Simulation summary

1. tetragonal Li2ClF [P4/mmm]: LDA volume 12 Å³/atom
2. B1 LaTe: r2SCAN volume 34 Å³/atom; vs experiment: volume 33.32 Å³/atom (diffraction)
3. half-Heusler TiCoSb [F-43m]: optB88-vdW volume 17 Å³/atom
4. orthorhombic Li2PdO2 [Immm]: LAK volume 11 Å³/atom; vs experiment: volume 10.41 Å³/atom (diffraction)
5. AlB2-type TaB2: r2SCAN volume 9 Å³/atom; vs experiment: volume 8.98 Å³/atom (diffraction)
6. ζ′-Au5Sn: PBEsol volume 18 Å³/atom; vs experiment: volume 17.88 Å³/atom (diffraction)
7. 3C-SiC: r2SCAN volume 10 Å³/atom; vs experiment: volume 10.35 Å³/atom (diffraction)
8. L12 ScGa3 [Pm-3m]: PET-OMAD-S (machine-learned potential) volume 17 Å³/atom; vs experiment: volume 17.17 Å³/atom (diffraction)
9. delafossite CuRhO2 [R-3m]: MACE-MPA-0+D3(BJ) (machine-learned potential) volume 12 Å³/atom; vs experiment: volume 11.71 Å³/atom (diffraction)
10. theta-TaN [P-6m2], +3% uniaxial strain along [0001]: PBE volume 11 Å³/atom; vs experiment: unstrained TaN (P-6m2): volume 10.78 Å³/atom (diffraction)
11. tetragonal CaC2: PET-MAD-S 1.6 (machine-learned potential) volume 16 Å³/atom; vs experiment: CaC2 (P-1): volume 16.32 Å³/atom (diffraction)
12. InAlO3 [R3m], +2.4% biaxial strain in the (0001) plane: MACE-MPA-0 (machine-learned potential) volume 12 Å³/atom
13. rhombohedral InGaN2 [R3m], under uniaxial strain of -0.5% in the [0001] direction: PBEsol volume 13 Å³/atom
14. ZnGeN2 [R-3m], -2.4% biaxial strain in the (0001) plane: PBEsol+D3 volume 9 Å³/atom; vs experiment: unstrained ZnGeN2 (Pna21): volume 11.40 Å³/atom (diffraction)
15. wurtzite AlN, under biaxial strain of -0.5% in the (10-10) plane: PBE+D4 volume 10 Å³/atom; vs experiment: unstrained AlN (P63mc): volume 10.43 Å³/atom (diffraction)
16. hexagonal HfTaN2 [P-6m2]: PET-OMAD-S (machine-learned potential) volume 11 Å³/atom
17. tetragonal HfSiC2 [P-4m2]: PBEsol volume 13 Å³/atom
18. osbornite (TiN), under uniaxial strain of +2.4% in the [001] direction: PBE volume 10 Å³/atom; vs experiment: unstrained TiN (Fm-3m): volume 9.51 Å³/atom (diffraction)
19. rhombohedral PbCdSe2 [R-3m]: PBEsol volume 25 Å³/atom
20. tetragonal InYAl2N4 [I-4]: PET-MAD-S 1.6 (machine-learned potential) volume 13 Å³/atom
21. α-Ti [P63/mmc]: WC volume 17 Å³/atom; vs experiment: volume 17.66 Å³/atom (diffraction)
22. rock-salt CaSe [Fm-3m], +2% biaxial strain in the (001) plane: PET-OMat-S (machine-learned potential) volume 27 Å³/atom
23. Ni3Si [Pm-3m]: PBEsol volume 10 Å³/atom
24. cubic TaNb [Pm-3m]: PBEsol volume 18 Å³/atom